Calculated properties

According to MACE-MPA-0 (machine-learned potential), SiO2 (space group P6222) (-3% biaxial strain in the (10-10) plane) (remark: without LO-TO splitting) has a highest zone-center phonon frequency of 1208 cm⁻¹. Measurements on unstrained SiO2 (rutile (stishovite), P42/mnm) find a highest zone-centre phonon of 967 cm⁻¹ (Raman scattering).
At the GGA-PBE level, AuCuSn8 (space group C222) (remark: doubtful: the k-mesh, or the interpolation on it, may be too coarse) shows a lattice constant a of 6.655 Å and a lattice constant b of 11.72 Å.
At the SCAN level, Ta3NbC4 (space group P-1) (ordered C2/m structure with 42% unlike-atom pairs) shows a density of states within about 0.4 eV of the Fermi level of 0.320 states/eV per atom.
At the MACE-MPA-0 (machine-learned potential) level, GeBiSbTe4 (space group C2/m) shows a volume of 31.3 Å³ per atom.
At the DFT-LDA level, Ag2Bi2Se3S (space group Imm2) (cell parameters taken from Na2Bi2Se3S) shows a mean distance to the nearest neighbour of 2.810 Å and a mean distance from the Ag site to its 6 nearest neighbours of 2.901 Å.
At the SevenNet-0 (machine-learned potential) level, Pd2Si (space group Fm-3m) shows a longitudinal speed of sound in a polycrystal of 5.132 km/s, a transverse speed of sound in a polycrystal of 2.270 km/s and an elastic Debye temperature of 304.1 K. In experiments on Pd2Si (P-62m), the Debye temperature is 337 K (calorimetric, low-temperature specific heat).
At the GGA-PBEsol level, InGaSb2 (space group Cm) (ordered Cm structure with 54% unlike-atom pairs) shows an energy relative to the Cm order with 58% unlike pairs of 5.190 meV/atom.
According to SevenNet-l3i5 (machine-learned potential), HfZr3O8 (space group Pmmm) has a formation energy of -3.32 eV per atom.